Compound  Space group  experiment  Theory  Result
(NO2)H4F5  I-4  -  the Bethe-Salpeter equation for an X-ray absorption spectrum (on r²SCAN's bands)  N K-edge XANES first-peak cross section (BSE) 15.487 Mb
LuPtGe  Pnma  -  r²SCAN, for the best-conducting or the mean polarisation  lowest plasmon energy (best-conducting or mean polarization) 16.61 eV
LiPN2  I-42d  -  DFT (r2SCAN)  formation energy -0.96 eV per atom
InSiH2Cl  P21/m  -  r²SCAN+rVV10  cell volume per atom 21.4 Å3/atom
AsTeI  P21/m  -  r²SCAN+D4  minimum VB1–VB2 splitting over states near the VBM 0.23 eV; effective hole mass m_h* along the direction of smallest mass 0.49 m_0; highest hole effective mass in any crystal direction 2.32 m_0; splitting between the top two valence bands at the VBM 0.58 eV; mean in-plane effective mass of electrons m_e* 0.27 m_0
BaGa7  P4/mmm  -  DFT (r2SCAN)  net magnetization 0.00 Bohr magnetons per atom
α-UO3  P-3m1  UO3 (P-3m1): band gap = 2.26 eV (film, UV-vis spectroscopy)  hybrid DFT (HSE06)  calculated E_gap 3.05 eV
YPd2Be3  Cmmm  -  DFT (r2SCAN)  cell volume per atom 13.6 Å3/atom
half-Heusler MgNiSb  -  -  r²SCAN+rVV10  mass density 6.26 g/cm³; energy relative to the most stable decomposition products -49 meV atom⁻¹; cohesive energy E_c 3.61 eV per atom; N(E_F) 0.47 per eV per atom
Mg2AlB6  P6/mmm  -  DFT (r2SCAN)  formation energy -0.17 eV per atom
Ca2Pt  Pnma  -  DFT (r2SCAN)  flat-surface solar absorptance 43 %; −ε_1/ε_2 at 555 nm 0.76; R at 555 nm 65 %; luminous transmittance in daylight (10 nm film) 45 %; difference in reflectivity between polarization directions at a wavelength of 555 nm 3 points
K2BaW2O8  R-3m  -  r²SCAN, of the electrons alone, at long wavelengths  refractive index 1.689; linear birefringence 0.041